r²SCAN+D4 gives hcp gold in P6<sub>3</sub>/mmc, No. 194 (-0.5% biaxial strain in the (11-20) plane) (remark: doubtful) a density of states within about 0.2 eV of the Fermi energy of 0.293 states/eV per atom.
HSE03 predicts that SnBr2 in P-3m1 has a computed E<sub>g</sub>^dir of 2.541 eV. In experiments on SnBr2 (Pnma), the band gap is 3.4 eV (powder, 300 K, diffuse reflectance).
PBE+D4 gives BiLiMg in P4/nmm, No. 129 a cell volume per atom of 23.4 Å³/atom.
DFT (LDA) gives ZrTiTa2Si2 in Amm2 a cell volume per atom of 16.2 Å³/atom.
DFT (LDA) predicts that tetragonal sodium niobate in P4/mbm, No. 127 has a relative energy vs. the Pm-3m polymorph of -23.75 meV atom⁻¹.
DFT-PBE predicts that Sn<sub>2</sub>SrPbO<sub>6</sub> in P4/mmm, No. 123 has a cell volume per atom of 14.0 Å³/atom.
MACE-MPA-0 (machine-learned potential) predicts that Sc<sub>2</sub>OSeTe in Cm, No. 8 (remark: doubtful: the cells may differ in a second way, such as a distortion that only some of them made, so their differences needn't come from the stated change) has a B<sub>0</sub> of 68 GPa.
PET-OMat-S+D3(BJ) (machine-learned potential) gives Ga<sub>2</sub>B<sub>2</sub>AsPSb<sub>2</sub> in Pm, No. 6 a Debye temperature from elastic constants of 343.9 K.
DFT-PBEsol gives AgCu2Sn in F-43m a density of states within about 0.2 eV of the Fermi energy of 0.223 states/eV per atom, a mean Fermi speed of 11.89 10⁵ m/s, an elastic tensor component C<sub>11</sub> of 104.3 GPa, an elastic tensor component C<sub>12</sub> of 119.2 GPa and an elastic tensor component C<sub>44</sub> of 35.31 GPa.
MACE-MPA-0 (machine-learned potential) gives Al<sub>8</sub>CuRh<sub>2</sub>Nb in Cmmm, No. 65 (remark: without LO-TO splitting) a highest optical phonon frequency at Γ of 395 cm-1.
PBE+D3(BJ) predicts that W<sub>3</sub>VS<sub>8</sub> in Pmm2, No. 25 (at 8 GPa) has a cell volume per atom of 15.5 Å³/atom.
DFT-PBE gives AuCa<sub>2</sub>As in Fm-3m, No. 225 (+3% biaxial strain in the (110) plane) a minimum optical phonon frequency ω<sub>min</sub> at the Γ point (imaginary modes negative) of 44.57 cm-1.
optB88-vdW predicts that TaNbC<sub>2</sub> in R-3m, No. 166 has a density of states within about 0.2 eV of the Fermi energy of 0.340 states/eV per atom and a mean Fermi speed of 7.208 10⁵ m/s.
MACE-MPA-0 (machine-learned potential) gives fresnoite (TiBa<sub>2</sub>Si<sub>2</sub>O<sub>8</sub>) (+3% biaxial strain in the (001) plane) a cell volume per atom of 15.8 Å³/atom. When unstrained TiBa2Si2O8 (P4bm) is measured, the volume is 14.57 Å³/atom (diffraction).
r²SCAN+rVV10 gives CrAgTe<sub>2</sub> in R3m, No. 160 (+2% biaxial strain in the (0001) plane) a net spin moment of 0.75 μB per atom.
DFT-r2SCAN predicts that AlIn<sub>2</sub>As<sub>3</sub> in Pm, No. 6 (+2.4% uniaxial strain along [100], other dimensions held) has an average nearest-neighbor distance of 2.551 Å, a shortest center-to-vertex distance in the In coordination polyhedron of 2.620 Å and a maximum distance from In to its first-shell neighbors of 2.690 Å.
DFT-PBE predicts that Al<sub>8</sub>V<sub>4</sub>Dy in I4/mmm, No. 139 has a cell volume per atom of 16.6 Å³/atom.
DFT-PBE gives GaAuCs<sub>2</sub>I<sub>6</sub> in P4/mmm, No. 123 an enthalpy of formation of -0.89 eV/atom.
PET-MAD-S 1.6 (machine-learned potential) gives Pb<sub>2</sub>GeSiO<sub>8</sub> in Cmm2, No. 35 (+1.5% biaxial strain in the (010) plane, other dimensions held) a strain energy E<sub>s</sub> of 7.951 meV atom⁻¹ and a mean in-plane stress (negative in compression) of 7.420 GPa.
MACE-MPA-0 (machine-learned potential) predicts that AsAl3N4 in P-43m has an enthalpy of formation of -0.72 eV/atom.
DFT-r2SCAN gives MgZn2-type Os<sub>2</sub>Zr (-2.4% biaxial strain in the (0001) plane) a cell volume per atom of 16.3 Å³/atom. In the lab, unstrained Os2Zr (P63/mmc) shows a volume of 16.57 Å³/atom (diffraction).
DFT-PBE gives InGaAlAs3 in P3m1 (remark: doubtful: the gap is so narrow that the bands may be crossed or inverted) a computed E<sub>g</sub> of 0.03 eV.
DFT-PBE predicts that AlMo in Cmmm, No. 65 (on the lattice of TaAl) has a density of states within about 0.2 eV of the Fermi energy of 0.902 states/eV per atom and a mean Fermi speed of 5.254 10⁵ m/s.
DFT-PBE predicts that CoCs<sub>2</sub>Se<sub>2</sub> in Ibam, No. 72 (remark: not the ground state) has a largest on-site spin moment of 2.264 μ_B.